Calculated properties

formula, symmetry, system, lab value, theory, computed energy band gap [eV]
TlFe2Se2, C2/m, -, -, HSE06, 1.24
cristobalite-like GeSe2, I-42d, -, "GeSe2 (amorphous): optical gap 2.24 eV (298 K, approximate)", HSEsol, 2.46
monoclinic Li2ZrO3, C2/c, -, "smallest direct gap 5.5 eV (powder, UV-vis diffuse reflectance)", GW (G0W0 from r²SCAN), 6.31
triclinic Li2BeH7N3, P1, -, -, HSE06, 5.66
chalcopyrite AlAgSe2, -, -, band gap 2.55 eV, DD-r²SCANH with spin-orbit coupling, 2.77
orthorhombic KCs2Cl3, Cmcm, -, -, HSE06, 6.08
rhombohedral YLaNa2S4, R-3m, -, -, HSE06, 3.17
RbLuO2, R-3m, -, -, HSE06, 5.02
TaCrGe, P-62m, no spin, -, r2SCAN, 0.00
orthorhombic CoZrCaSi, Pmc21, -, -, r2SCAN, 0.00
cubic ordered Cs0.5Li0.5Si, Fd-3m, start: r²SCAN, -, GW (G0W0 from r²SCAN), 1.59
rhombohedral CrMgKF6, R-3m, -, -, r²SCAN+U, 3.86
rhombohedral TaYSr2O6, R-3, -, "TaYSr2O6 (P21/c): band gap 4.7 eV (powder, diffuse reflectance)", HSE06, 5.46
monoclinic CaTl4Rb4O5, C2/m, -, -, an optimally tuned hybrid with spin-orbit coupling, 1.72
tetragonal AgCsCl2, P4/nmm, -, "AgCsCl2 (Cmcm): band gap 4.17 eV (powder, UV-vis absorption)", HSE06, 3.69
orthorhombic TiOSe, Pmmn, -, -, HSE06, 1.52